Calculated properties

Ca4Bi9CdSbO30 (space group #143) by HSEsol → V/N 14.0 Å3/atom
Zn3Al6SiP4Se8 (space group #3) by r²SCAN → V/N 22.5 Å3/atom
SrFe3(PO4)3 (space group #74) by r2SCAN+U → V/N 12.2 Å3/atom [experiment: volume = 12.06 Å³/atom (diffraction)]
AgSbO3 (space group #63) by SCAN → V/N 12.5 Å3/atom [experiment: AgSbO3 (Fd-3m): volume = 13.44 Å³/atom (298 K, diffraction)]
In14Ga13As2P27 (space group R3) by r2SCANh → V/N 23.1 Å3/atom
PbZnO2 (space group #164) by r²SCAN → V/N 18.2 Å3/atom
Mn3Al2B4 (space group #71) by r²SCAN → V/N 9.6 Å3/atom
LuPa3N4 (space group #166) by r²SCAN → V/N 14.6 Å3/atom
Rh3InAl2 (space group #123) by r²SCAN → V/N 14.3 Å3/atom
Ca15ZnO16 (space group F-43m) by r2SCAN0 → V/N 12.3 Å3/atom
CaGaN (space group #129) by r2SCAN+rVV10 → V/N 15.7 Å3/atom [experiment: volume = 16.05 Å³/atom (diffraction)]
Ca(BF4)2 (space group #14) by r²SCAN → V/N 12.3 Å3/atom [experiment: Ca(BF4)2 (Pbca): volume = 12.56 Å³/atom (diffraction)]
inverse spinel Zn2SnO4 (space group #91) by r²SCAN → V/N 11.6 Å3/atom
LaLuSe3 (space group Cmcm) by r2SCAN+rVV10 → V/N 26.5 Å3/atom
Sr4Ca2Hf3O10S2 (space group #14) by r²SCAN → V/N 16.0 Å3/atom
ordered CdI1.5Br0.5 (space group #36) by HSE06 → V/N 50.0 Å3/atom
NaNiSi2O6 (space group #15) by r²SCAN → V/N 10.3 Å3/atom
MgBe4N3 (space group #164) by r²SCAN → V/N 7.6 Å3/atom
AcInO3 (space group #62) by HSE06 → V/N 14.6 Å3/atom
Hf16N (space group P-3m1), no spin by r²SCAN → V/N 21.2 Å3/atom
HfZnGa2 (space group #131) by r²SCAN → V/N 16.1 Å3/atom
Sr7In (space group #62) by r²SCAN → V/N 51.5 Å3/atom
Mn2Pd3Pb (space group Pmmm) by r²SCAN → V/N 16.8 Å3/atom
Zr2N2Po (space group #11) by r2SCAN+rVV10 → V/N 18.9 Å3/atom